Simulation summary

| formula | symmetry | method | result | experiment |
|---|---|---|---|---|
| Tl4TiO4 | Cm | HSE06 | cell volume per atom 20 Å³ per atom | - |
| AuNO3 | I-42m | r2SCAN+rVV10 | E_form -0.1 eV/atom | - |
| La2S3 | Cmc21 | r2SCAN+rVV10 | density 4.88 g/cm^3; decomposition energy ΔEd (compound minus competing phases) 83 meV atom⁻¹; E_coh 5.99 eV/atom | La2S3 (phase not stated): density 4.99 g/cm³, cohesive energy 683.6 kcal/mol |
| NaPdCrF6 | P42nm | r2SCAN+U | density 4.25 g/cm^3; decomposition energy ΔEd (compound minus competing phases) 10 meV atom⁻¹ | - |
| BiHfO3Br | P4/nmm | r2SCANh | calculated electronic band gap 3.8 eV | - |
| PtBi2 | P63/mmc | r²SCAN | E_form -0.2 eV/atom | - |
| Si2SbAs | R3m | r²SCAN | density 3.96 g/cm^3; decomposition energy ΔEd (compound minus competing phases) 107 meV atom⁻¹; E_coh 3.64 eV/atom | - |
| NaAl(CO3)(OH)2 | Imma | r2SCAN+rVV10 | E_form -2.0 eV/atom | formation enthalpy -1963 kJ/mol (powder, 298 K, HCl solution calorimetry) |
| LiV2O4 | P2/m | r2SCAN+U | cell volume per atom 9 Å³ per atom | LiV2O4 (Fd-3m): volume 10.00 Å³/atom (295 K, diffraction) |
| ErVB3 | P21/m | PBE | density 7.68 g/cm^3; decomposition energy ΔEd (compound minus competing phases) 14 meV atom⁻¹; D(EF) 0.35 per eV per atom | - |
| Li5GdAg4 | C2/m | r²SCAN | cell volume per atom 18 Å³ per atom | - |
| NaWF6 | C2/m | r2SCAN+U | E_form -2.9 eV/atom | NaWF6 (phase not stated): formation enthalpy -2211 kJ/mol (single crystal) |
| TlInBr2 | R-3m | r2SCAN+rVV10 | E_form -0.8 eV/atom | - |
| RbAuCl4 | C2/c | PBE | calculated minimum direct band gap 1.98 eV | - |
| MnCuP | Pnma | r²SCAN | density 6.15 g/cm^3; E_coh 3.88 eV/atom; D(EF) 0.02 per eV per atom | - |
| KAg3S2 | Fd-3m | DD-RSH-CAM with spin-orbit coupling | calculated electronic band gap 2.9 eV | - |